Calculated properties

Rb2MgIBr3 (Immm), under 1.5 GPa
functional: DFT-r2SCAN
median energy of the optical transitions: 8.791 eV

NaIF (I4/mmm)
functional: DFT-HSE06
formation energy: -1.7 eV/atom

PbZrO3 (R-3c)
functional: HSE06+BSE
refractive index at 589 nm with excitons: 2.725
measured: PbZrO3 (Pbam): refractive index 2.2 (at 589 nm, greatest principal value)

Ir2Ni2Cu2AlGa5 (I4mm), under 4 GPa
functional: DFT-r2SCAN
change in volume: -2.140 %

CsCuSe (P63/mmc)
functional: DFT-PBEsol
elastic constant C13: 15.19 GPa
elastic constant C33: 60.65 GPa
elastic constant C44: 16.89 GPa
median energy of the optical transitions: 3.841 eV
Poisson's ratio (Hill average): 0.258
longitudinal speed of sound in a polycrystal: 3.527 km/s

LiHfCoGe (F-43m), on the lattice of LiHfIrGe
functional: DFT-HSE06
bulk modulus: 84 GPa

KBe4As2P (R-3m), using the RbBe4As2P cell parameters
functional: DFT-HSE06
mean distance to the nearest neighbour: 2.360 Å
mean distance from the K site to its 18 nearest neighbours: 3.640 Å

Ta2W4C3N3 (P3m1)
functional: DFT-HSE06
elastic constant C33: 918.0 GPa
elastic constant C44: 241.8 GPa
Poisson's ratio (Hill average): 0.225
longitudinal speed of sound in a polycrystal: 6.926 km/s
transverse speed of sound in a polycrystal: 4.124 km/s
elastic Debye temperature: 621.8 K

In3Ga2P4As (I-4m2)
functional: DFT-r2SCAN
electron effective mass: 0.08 m_e

Cs2MnF4 (I4/mmm)
functional: PBEsol+DMFT
remark: not the ground state
largest lasting moment of a d shell in the paramagnet: 4.918 μB
largest instantaneous moment of a d shell: 4.926 μB

Co8Cu (I4/mmm)
functional: DFT-PBEsol
elastic constant C13: 188.0 GPa
elastic constant C33: 313.2 GPa
elastic constant C44: 159.5 GPa
largest spin moment on one atom: 1.633 μB
Poisson's ratio (Hill average): 0.300
longitudinal speed of sound in a polycrystal: 6.300 km/s

CsBi2NbSe6 (C2/m)
functional: SevenNet-l3i5 (machine-learned potential)
remark: doubtful: it relaxed to a cell whose proportions differ from the given one's by over 8%
volume: 36 Å³/atom

PtNiCuAl (Pmmm)
functional: revTPSS
density of states within about 0.2 eV of the Fermi level: 0.267 states/eV per atom
mean Fermi velocity: 4.640 10⁵ m/s

TiMn2Cd (P4/mmm)
functional: MACE-MPA-0 (machine-learned potential)
elastic constant C44: 90.04 GPa
Poisson's ratio (Hill average): 0.310
longitudinal speed of sound in a polycrystal: 4.676 km/s
transverse speed of sound in a polycrystal: 2.452 km/s
elastic Debye temperature: 327.0 K

LiTiPtGa (P4/nmm)
functional: DFT-PBEsol
reflectance at 589 nm: 55.34 %
refractive index at 589 nm: 3.487
extinction coefficient at 589 nm: 3.332
refractive index at 193 nm: 1.334
extinction coefficient at 193 nm: 2.274

Ag2LiSbTe4 (I-42m)
functional: PET-OMAD-S+D3(BJ) (machine-learned potential)
volume: 30 Å³/atom

C16Cl8N2 (P-1)
functional: rVV10
formation energy: 0.0 eV/atom

Pb5ZnSe6 (C2/m), +1% axial strain in the [001] direction
functional: DFT-r2SCAN
hole mass (harmonic mean over directions): 0.318 m_e
energy relative to the unstrained cell: 0.408 meV/atom
uniaxial stress, positive in tension: 0.499 GPa

C6H12As2O8 (P-1)
functional: DD-r²SCANH
calculated band gap: 5.2 eV

Ni5Ag3In4 (P3m1)
functional: DFT-PBEsol
formation energy: 0.0 eV/atom

BaAgGa3 (I4mm)
functional: DFT-PBEsol
formation energy: -0.4 eV/atom

SiO2 (P212121), under biaxial strain of -1% in the (010) plane
functional: DFT-PBEsol
volume: 15 Å³/atom
measured: unstrained SiO2 (P3121): volume 12.58 Å³/atom (diffraction)

MgHf2Ni4Al (P-3m1)
functional: MACE-MPA-0 (machine-learned potential)
lowest optical phonon at the zone centre (negative if imaginary): 82.16 cm⁻¹

InBiSb2S3Te3 (Cm), ordering with Cm symmetry, 100% of pairs unlike
functional: rev-vdW-DF2
onset of strong absorption (10 per μm): 0.997 eV
reflectance at 589 nm: 59.36 %
extinction coefficient at 589 nm: 3.712
refractive index at 193 nm: 1.278
extinction coefficient at 193 nm: 1.583